FeCo8 in I4/mmm / r2SCAN+rVV10 / mean atomic volume 10.8 Å³ per atom
Mg11Mn2O13 in Immm / r2SCAN+U / mean atomic volume 9.6 Å³ per atom
CaFeGe2Mn in I-4m2 / DFT-r2SCAN / mean atomic volume 18.0 Å³ per atom
LaNO2Ti in I2_12_12_1 / DFT-HSE06 / mean atomic volume 12.2 Å³ per atom
SbScZr in I4/mmm, no spin / DFT-r2SCAN / mean atomic volume 23.1 Å³ per atom
HfRuGe in P-62m / DFT-r2SCAN / mean atomic volume 16.2 Å³ per atom
BaTi6O13 in P-1 / DFT-r2SCAN / mean atomic volume 11.5 Å³ per atom [lab value: volume 11.44 Å³/atom (diffraction)]
AlCNSi in Pmn2_1 / r2SCAN+rVV10 / mean atomic volume 10.4 Å³ per atom
BaLi2Si in Pmmn / r2SCAN+rVV10 / mean atomic volume 24.4 Å³ per atom [lab value: volume 25.00 Å³/atom (diffraction)]
α-MnMoO4 / r2SCAN+U / mean atomic volume 14.4 Å³ per atom [lab value: volume 14.23 Å³/atom (diffraction)]
Bi3Fe3O12SrTi in P1 / r2SCAN+U / mean atomic volume 12.4 Å³ per atom
GaPt2Sr3 in Pnma / DFT-r2SCAN / mean atomic volume 28.5 Å³ per atom
AlB2-type MnB2 in P6/mmm / DFT-r2SCAN / mean atomic volume 7.9 Å³ per atom [lab value: volume 7.93 Å³/atom (diffraction)]
AgDySb2 in P4/nmm / r2SCAN+rVV10 / mean atomic volume 23.9 Å³ per atom [lab value: volume 23.78 Å³/atom (diffraction)]
GeTc2 in I4/mmm / DFT-r2SCAN / mean atomic volume 13.9 Å³ per atom
Ca2AgGa7 in P-4m2 / DFT-r2SCAN / mean atomic volume 19.8 Å³ per atom
Br2Pb3Te2 in C2/m / r2SCAN+rVV10 / mean atomic volume 35.8 Å³ per atom
As4Ba3Ni6O24V2 in P1 / r2SCAN+U+rVV10 / mean atomic volume 12.5 Å³ per atom
GaGePSr2 in P2_1/m / DFT-HSE06 / mean atomic volume 28.6 Å³ per atom
RhSbSc in Pnma / DFT-r2SCAN / mean atomic volume 19.2 Å³ per atom
CuGaSnSe4 in I-4 / r2SCAN+rVV10 / mean atomic volume 24.6 Å³ per atom
AgNaTe in Pnma / r2SCAN+rVV10 / mean atomic volume 24.7 Å³ per atom
AuCdSm in P-62m / DFT-r2SCAN / mean atomic volume 23.4 Å³ per atom
sulvanite Cu3NbSe4 in P-43m / DFT-r2SCAN / mean atomic volume 22.7 Å³ per atom
AlLa3Sn3 in C2/m / r2SCAN+rVV10 / mean atomic volume 29.2 Å³ per atom
N2O6Pd in P2_1/c / r2SCAN+rVV10 / mean atomic volume 11.7 Å³ per atom
CoO3Tb in Pnma / DFT-r2SCAN / mean atomic volume 10.3 Å³ per atom [lab value: volume 10.42 Å³/atom (diffraction)]
AuScO2 in P63/mmc / DFT-HSE06 / mean atomic volume 13.8 Å³ per atom
Ba4O9Sb2 in P6_3/m / DFT-r2SCAN / mean atomic volume 17.7 Å³ per atom
HfNF in R-3m / DFT-HSE06 / mean atomic volume 15.0 Å³ per atom
F3GeTl in P1 / r2SCAN+rVV10 / mean atomic volume 19.3 Å³ per atom
Sr2SeS in R-3m / DFT-r2SCAN / mean atomic volume 29.2 Å³ per atom